{"formula": "Pb4GeTe5", "sg": "I4/mmm", "xc": "r2SCAN+rVV10", "remark": "doubtful: it includes the strain energy of another functional's geometry", "formation energy per atom [eV/atom]": -0.38}
{"formula": "Pb2Sn2HgS5", "sg": "Cm", "xc": "DFT (PBEsol)", "Voigt–Reuss–Hill shear modulus [GPa]": 25.27, "polycrystalline Young's modulus (Hill) [GPa]": 63.97, "Hill-averaged Poisson ratio": 0.266, "longitudinal sound velocity vl (polycrystalline) [km/s]": 3.400, "transverse acoustic velocity vT in polycrystalline form [km/s]": 1.920}
{"formula": "InLaSe2", "sg": "P21", "xc": "PBE0", "theoretical minimum vertical band gap [eV]": 1.129, "Voigt–Reuss–Hill shear modulus [GPa]": 26.74, "polycrystalline Young's modulus (Hill) [GPa]": 59.82, "Hill-averaged Poisson ratio": 0.119, "longitudinal sound velocity vl (polycrystalline) [km/s]": 3.182, "transverse acoustic velocity vT in polycrystalline form [km/s]": 2.093}
{"formula": "HgTlFCl2", "sg": "P21/m", "xc": "rev-vdW-DF2", "atomic volume [Å³/atom]": 25.7}
{"formula": "HfZnO3", "sg": "R3c", "xc": "r2SCAN+D3(BJ)", "lowest zone-centre optic mode frequency (negative when imaginary) [cm-1]": 86.27, "mean high-frequency relative permittivity": 4.378, "static refractive index n(0) averaged over directions": 2.092, "signed birefringence (nε − nω)": -0.032}
{"formula": "AlMo3NbTi", "sg": "Amm2", "xc": "DFT (PBEsol)", "electronic density of states near the Fermi level (within about 0.2 eV) [states/eV per atom]": 0.977, "ħω_p (directional average) [eV]": 4.041, "orientation-averaged ρλ product [10⁻¹⁶ Ω m²]": 10.29}
{"formula": "K2H6PbO6", "sg": "R-3", "xc": "DFT (PBEsol)", "remark": "doubtful: it relaxed to a cell whose proportions differ from the given one's by over 8%", "static dielectric constant ε0": 8.6}
{"formula": "ordered Ba0.75Sr0.25IBr", "sg": "Pm", "xc": "hybrid DFT (HSE06)", "theoretical band-gap energy [eV]": 4.49}
{"formula": "α-As2Te3", "sg": "C2/m", "case": "-2% biaxial strain in the (001) plane", "xc": "HSE06+D3", "unit-cell edge length a [Å]": 14.18, "cell length b [Å]": 3.912, "lattice constant c [Å]": 10.05, "theoretical density [g/cm^3]": 6.369, "mean nearest-neighbor separation [Å]": 2.677, "shortest center-to-vertex distance in the Te coordination polyhedron [Å]": 2.629, "expt.": "As2Te3 (C2/m): a = 14.4 Å (300 K, on the paper's own axes); unstrained As2Te3 (C2/m): density 6 g/cm³ (300 K)"}
{"formula": "Ge3Si2C3", "sg": "Fmm2", "xc": "hybrid DFT (HSE06)", "atomic volume [Å³/atom]": 13.3}
{"formula": "ScY2Li3S3Te3", "sg": "P31m", "xc": "DFT (r2SCAN)", "mean high-frequency relative permittivity": 5.980, "static refractive index n(0) averaged over directions": 2.445}
{"formula": "ordered Mg0.5Zn0.5O", "sg": "R3m", "case": "uniaxial [11-20] strain of -1.5%", "xc": "rigid-ion Morse (force field)", "atomic volume [Å³/atom]": 11.8}
{"formula": "CuMoNbZr", "sg": "F-43m", "xc": "DFT (PBEsol)", "lowest zone-centre optic mode frequency (negative when imaginary) [cm-1]": 157.0, "EPC constant λ": 0.551, "mean free path of electrons at 300 K [nm]": 3.647}
{"formula": "AgSb3", "sg": "P4/mmm", "case": "in the unit cell of AgIn3", "xc": "DFT (r2SCAN)", "theoretical band-gap energy [eV]": 0.00}
{"formula": "LaHgO6I", "sg": "P312", "xc": "DFT (PBEsol)", "elastic stiffness c13 [GPa]": 81.52, "elastic stiffness c33 [GPa]": 126.7, "elastic stiffness c44 [GPa]": 43.60, "Hill-averaged Poisson ratio": 0.367, "longitudinal sound velocity vl (polycrystalline) [km/s]": 4.800, "transverse acoustic velocity vT in polycrystalline form [km/s]": 2.203}
{"formula": "ordered PbGe0.25Sn0.75", "sg": "Cmm2", "case": "uniaxial [001] strain of +2.4%", "xc": "DFT (r2SCAN)", "atomic volume [Å³/atom]": 37.1}
{"formula": "AgTcF6", "sg": "R-3", "xc": "MACE-MPA-0 (machine-learned potential)", "elastic stiffness c44 [GPa]": 7.45, "Hill-averaged Poisson ratio": 0.294, "longitudinal sound velocity vl (polycrystalline) [km/s]": 1.985, "transverse acoustic velocity vT in polycrystalline form [km/s]": 1.073, "elastic Debye temperature θD [K]": 138.0}
{"formula": "Rh5Nb", "sg": "Cmmm", "case": "under biaxial strain of +2.4% in the (001) plane, other dimensions fixed", "xc": "DFT (PBEsol)", "remark": "without LO-TO splitting", "highest Γ-point phonon frequency [cm-1]": 226}
{"formula": "magnesium metagermanate ilmenite", "xc": "r2SCAN+D3(BJ)", "static dielectric constant ε0": 10.0, "expt.": "MgGeO3 (Pbca): static permittivity 6.8 (polycrystal, microwave dielectric measurement)"}
{"formula": "Mg2CdZn2Se5", "sg": "R3m", "case": "+0.5% biaxial strain in the (0001) plane", "xc": "DFT (r2SCAN)", "atomic volume [Å³/atom]": 25.5}
{"formula": "lead niobate", "sg": "C2/m", "case": "-3% (001) biaxial strain", "xc": "DFT (PBEsol)", "remark": "without LO-TO splitting", "highest Γ-point phonon frequency [cm-1]": 822}
{"formula": "MoTiS4", "sg": "R3m", "case": "uniaxial [1-100] strain of -2.4%", "xc": "r2SCAN+D3(BJ)", "lowest zone-centre optic mode frequency (negative when imaginary) [cm-1]": 31.60}
{"formula": "AlNb2C", "sg": "R3m", "xc": "DFT (r2SCAN)", "theoretical density [g/cm^3]": 6.418, "mean nearest-neighbor separation [Å]": 2.352, "unit-cell edge length a [Å]": 3.094, "lattice constant c [Å]": 21.05, "avg. NN distance at the Nb site (3 neighbors) [Å]": 2.184, "expt.": "AlNb2C (P63/mmc): density 6.5 g/cm³"}
{"formula": "ordered Mg0.25Hg0.25Zn0.5S", "sg": "P3m1", "xc": "DFT (PBEsol)", "direction-averaged hole mass mh (harmonic mean) [mₑ]": 0.411, "Voigt–Reuss–Hill shear modulus [GPa]": 22.10, "polycrystalline Young's modulus (Hill) [GPa]": 59.68, "elastic stiffness c11 [GPa]": 95.08, "elastic stiffness c12 [GPa]": 50.63}